Simulation summary

Crystal, Symmetry, System, lab value, Functional, Remark, Computed electronic band gap [eV]
ZnZr3, P-6m2, -, -, HISS+SOC, -, 0.00
cubic Ta, Im3̄m, uniaxial strain ε = +1% along [001], "unstrained Ta (Im-3m): band gap 0 eV (a metal, no gap)", HISS+SOC, -, 0.00
monoclinic Ca₂SnGeSe₄, P2/m, -, -, HSE06, -, 1.50
Fe3Pt6MnNi2, C2/m, -, -, optB86b-vdW, not the ground state, 0.00
tetragonal AlBN₂, P4̄m2, at a pressure of 5 GPa, -, HSE06, -, 4.46
tetragonal ordered IrGa₀.₇₅Al₀.₂₅, P4/mmm, -, -, r2SCAN-L, -, 0.00
monoclinic Ba₂ZnO₂I₂, C2/m, -, -, HSE06, -, 4.70
hexagonal Na₃Ba₃P₂Sb, P6̄2m, -, -, PBEsol, -, 0.85
tetragonal FrTl₂NbS₄, I4̄2m, uniaxial strain ε = +1.6% along [110], -, r2SCANh, -, 3.40
hexagonal Y₃RhIn₂Al₃, P6̄2m, -, -, HSE06, -, 0.00
WC-type RuB, -, -, -, PBEsol+SOC, -, 0.00
La3AlO, Pm-3m, on the lattice of La3SnO, -, HISS, -, 0.00
tetragonal ordered Mg₀.₅Zn₀.₅Zr, P4/mmm, -, -, MS2, -, 0.00
BeS, P-3m1, on the lattice of BeSe, unstrained BeS (F-43m): band gap 5.5 eV, HSE06+D3(BJ), -, 4.59
ZnC2N2S2, C2/m, -, -, HSE06, -, 4.41
MgWRh2, P4/mmm, +1.5% biaxial strain in the (100) plane, -, PBEsol, -, 0.00
Cs2Na2CdP2, R-3m, -, -, HSE06, -, 1.48
tetragonal Sc₃Au₂Pt, P4/mmm, -, -, HSE06, -, 0.00
monoclinic Cu₂HgSiSSe₃, Cm, -, -, HSE06, -, 1.17
AlB2-type ScB₂, -, ε_biax = +0.8% in the (0001) plane, "unstrained ScB2 (P6/mmm): band gap 0 eV (a metal, no gap)", PBEsol, -, 0.00
monoclinic InB₃N₄, Cm, ε_biax = +1% in the (001) plane, -, AM05, -, 0.74
hexagonal PtNi₅, P6̄m2, fixed CoNi₅ cell, -, HSE06, -, 0.00
monoclinic In₂AlGaAs₂Sb₂, Pm, -, -, PBEsol, -, 0.00
Li2BaMg2Ga2, R-3m, -, -, HSE06, -, 0.00
corderoite (Hg₃S₂Cl₂), -, -, band gap 2.56 eV (indirect), r2SCAN, -, 2.44
hexagonal Hf₄AsSnN₂, P6̄m2, fixed Hf₄AuSnN₂ cell, -, HISS, -, 0.00
AgAl7, P2/m, -, -, HSEsol+SOC, -, 0.00
hexagonal Ti₄GaSn, P6̄m2, "biaxially strained by -4.5% in the (112̄0) plane, cell otherwise fixed", -, r2SCAN+SOC, -, 0.00
hexagonal SrNiCuSi, P6̄m2, -, -, SCAN+rVV10, -, 0.00
rhombohedral TiNbC, R3m, -, -, HSE06, -, 0.00
Mg6Ga3Si2Ge, C2, -2.4% biaxial strain in the (001) plane, -, HISS, -, 0.00
rhombohedral BeZnTe₂, R3m, ε_biax = +3% in the (0001) plane, -, HSE06, -, 2.64